DFT results

Q: What does rVV10 give for rhombohedral cadmium chloride [R-3m]?
A: The V/N is 25.2 A^3/atom.
Experimentally, it has a volume of 24.94 Å³/atom (diffraction).

Q: What does revPBE+D3 give for Ba2InSbSe5 [Cmc21]?
A: The V/N is 29.2 A^3/atom.
As measured, Ba2InSbSe5 (Cmc21) has a volume of 29.56 Å³/atom (153 K, diffraction).